Computed values

Compound	Symmetry	Functional	Volume [Å³ per atom]	measured
TaNbWMn	Imm2	DFT (r2SCAN)	15.6	-
TiNbPtAl3	Amm2, #38	hybrid DFT (HSE06)	15.5	-
Ga2Al3As4Sb	R3m, #160	DFT-PBEsol	24.0	-
C54 titanium digermanide	-	DFT-PBEsol	15.5	volume 15.97 Å³/atom (diffraction)